{"compound": "rhombohedral SnP2S6", "space_group": "R3", "method": "HSE06, corrected for spin-orbit coupling", "calculated energy band gap [eV]": 2.27, "experiment": "band gap = 2.3 eV (layered rhombohedral R3, single crystal, UV-Vis-NIR transmission)"}
{"compound": "hcp yttrium", "method": "LAK", "cell parameter a [angstrom]": 3.689, "c [angstrom]": 5.976, "experiment": "a = 3.65, c = 5.741 Å (hcp, 298 K)"}
{"compound": "Sn2Ta2O7", "space_group": "Fd-3m", "method": "optB88-vdW", "cell parameter a [angstrom]": 10.692, "experiment": "a = 10.48 Å (pyrochlore)"}
{"compound": "rock salt potassium fluoride", "system": "at the r2SCAN geometry", "method": "HISS", "calculated energy band gap [eV]": 9.41, "experiment": "band gap = 10.7 eV (rocksalt)"}
{"compound": "strontiofluorite (strontium fluoride)", "method": "PBE0", "remark": "of the electrons alone, at long wavelengths", "real part of the refractive index": 1.45, "optical birefringence": 0.000, "experiment": "refractive index = 1.4209 (at 3800 nm)"}
{"compound": "triclinic Hg7InS6Cl5", "space_group": "P-1", "system": "r2SCAN+rVV10 optimized structure", "method": "B3LYP", "remark": "it relaxed far from the starting structure", "calculated energy band gap [eV]": 2.78, "experiment": "Hg7InS6Cl5 (triclinic): band gap = 2.54 eV"}
{"compound": "PbF2", "space_group": "Fm-3m", "method": "r²SCAN+rVV10", "crystal cohesive energy [eV/atom]": 4.20, "experiment": "PbF2 (phase not stated): cohesive energy = 3.51 eV per atom (heats of formation)"}
{"compound": "orthorhombic ZnSO4·7H2O", "space_group": "P2_12_12_1", "method": "optB86b-vdW", "cell parameter a [angstrom]": 6.686, "unit-cell parameter b [angstrom]": 11.826, "c [angstrom]": 11.972}